| formula | space group | system | theory | result | measured |
|---|---|---|---|---|---|
| ordered SnSe0.5S1.5 | R-3m, #166 | As_S defect, 1 in 12 | PBE | cell parameter a 7.612 Å; unit-cell parameter c 18.37 Å; average of the 3 shortest interatomic distances from the doping site 2.745 Å; volumetric strain based on volume per atom 0.765 % | - |
| CuSnO2 | P4mm, #99 | - | rVV10 | cell parameter a 3.864 Å; unit-cell parameter c 4.331 Å | - |
| MgZnSn4O10 | Amm2 | - | r2SCAN | cell parameter a 10.26 Å; unit-cell parameter b 3.945 Å; unit-cell parameter c 10.34 Å | - |
| ordered PtGe0.25Si0.75 | Pm, #6 | - | PBE | cell parameter a 5.710 Å; unit-cell parameter b 3.659 Å; unit-cell parameter c 6.032 Å; ρ_calc 12.35 g/cm³; average nearest-neighbor distance ⟨dNN⟩ 2.446 Å; conventional unit-cell parameter β 90.20 deg | - |
| ordered GaP0.25As0.75 | R3m, #160 | Bi_As defect (site 1 of 3), 1 in 12 | PBEsol | cell parameter a 3.994 Å; unit-cell parameter c 39.08 Å; average of the 4 shortest interatomic distances from the doping site 2.609 Å; volumetric strain based on volume per atom 2.227 % | - |
| ZrTiSi2 | Pmn21 | - | r2SCAN | cell parameter a 3.715 Å; unit-cell parameter b 6.754 Å; unit-cell parameter c 5.173 Å | - |
| AlTlPAs | Pmm2, #25 | S_P defect, 1 in 8 | PBE | cell parameter a 4.124 Å; unit-cell parameter b 4.204 Å; unit-cell parameter c 6.006 Å; average of the 4 shortest interatomic distances from the doping site 2.636 Å; volumetric strain based on volume per atom 1.023 % | - |
| MnZn | Pm-3m | - | PBEsol | cell parameter a 2.940 Å; ρ_calc 7.858 g/cm³; average nearest-neighbor distance ⟨dNN⟩ 2.547 Å; smallest interatomic separation 2.547 Å | a = 3.07 Å (diffraction) |
| ZnSiN2 | P3m1 | Bi substituting for Si, under +1.2% of biaxial strain in the (0001) plane (on the ordered crystal's own axes), 1 in 9 | PBE | cell parameter a 3.109 Å; unit-cell parameter c 5.296 Å; mean distance between the dopant and the closest atom 2.159 Å; volumetric strain based on volume per atom 0.989 % | - |
| NbPt2Al3 | Pmc21 | - | PBE | cell parameter a 4.153 Å; unit-cell parameter b 8.291 Å; unit-cell parameter c 5.469 Å | - |
| B2 cesium chloride | - | Br_Cl defect, 1 in 16 | PBE | cell parameter a 4.220 Å; average of the 8 shortest interatomic distances from the doping site 3.701 Å; volumetric strain based on volume per atom 0.919 % | - |
| anatase (titania) | - | - | PBEsol | cell parameter a 3.770 Å; unit-cell parameter c 9.552 Å | a = 3.789, c = 9.537 Å (anatase) |
| Na5NiSO2 | P4/mmm | - | PBEsol | cell parameter a 4.555 Å; unit-cell parameter c 7.993 Å | a = 4.582, c = 8.141 Å (diffraction) |
| hexagonal GeSb4Te7 | P-3m1 | P substituting for Te (site 1 of 4), 1 in 28 | rVV10 | cell parameter a 4.347 Å; unit-cell parameter c 23.93 Å; average of the 3 shortest interatomic distances from the doping site 2.708 Å; volumetric strain based on volume per atom -1.499 % | - |
| BiAuTe4 | P2/m, #10 | - | PBEsol | cell parameter a 5.859 Å; unit-cell parameter b 4.187 Å; unit-cell parameter c 7.375 Å | - |
| lead(II) bromide | P6_3mc, #186 | - | rev-vdW-DF2 | cell parameter a 4.423 Å; unit-cell parameter c 12.60 Å; ρ_calc 5.708 g/cm³; average nearest-neighbor distance ⟨dNN⟩ 3.058 Å; average spacing between neighboring layers 6.300 Å | PbBr2 (Pnma): density = 6.66 g/cm³ (298 K) |
| NiPtSi | F-43m, #216 | - | PBEsol | cell parameter a 5.483 Å; ρ_calc 11.36 g/cm³; average nearest-neighbor distance ⟨dNN⟩ 2.374 Å; smallest interatomic separation 2.374 Å | - |
| WMoO6 | - | sheet | PBEsol | cell parameter a 3.726 Å; unit-cell parameter b 3.750 Å; vertical distance between the top and bottom atoms 6.327 Å | - |
| Si2CGe | P-4m2 | B substituting for C, 25% B | r2SCAN | cell parameter a 3.428 Å; unit-cell parameter c 5.213 Å; average of the 4 shortest interatomic distances from the doping site 2.012 Å; volumetric strain based on volume per atom 1.615 % | - |
| Ru3Ni | P-6m2 | under +1% of biaxial strain in the (0001) plane | PBE | cell parameter a 2.724 Å; unit-cell parameter c 8.334 Å | - |
| Bi2O2Se | I4/mmm | Sb substituting for Se, 1 in 5 | PBE | cell parameter a 3.936 Å; unit-cell parameter c 12.65 Å; average of the 20 shortest interatomic distances from the doping site 3.619 Å; volumetric strain based on volume per atom 2.449 % | - |
| ZnPd2Ti | P4/mmm, #123 | Mn_Ti defect, 25% Mn | PBEsol | cell parameter a 3.194 Å; unit-cell parameter c 5.653 Å; average of the 10 shortest interatomic distances from the doping site 2.723 Å; volumetric strain based on volume per atom -0.871 % | - |
| ordered Mg0.5Zn0.5Se | P3m1, #156 | As_Se defect (next to 1 Mg and 3 Zn), under -0.8% of biaxial strain in the (0001) plane, 1 in 18 | PBEsol | cell parameter a 4.053 Å; unit-cell parameter c 6.783 Å; average of the 4 shortest interatomic distances from the doping site 2.464 Å; volumetric strain based on volume per atom 0.456 % | - |
| ZnCd2S2Se | I-4m2, #119 | - | PBEsol | cell parameter a 4.050 Å; unit-cell parameter c 17.44 Å; ρ_calc 5.032 g/cm³; average nearest-neighbor distance ⟨dNN⟩ 2.455 Å; smallest interatomic separation 2.360 Å | - |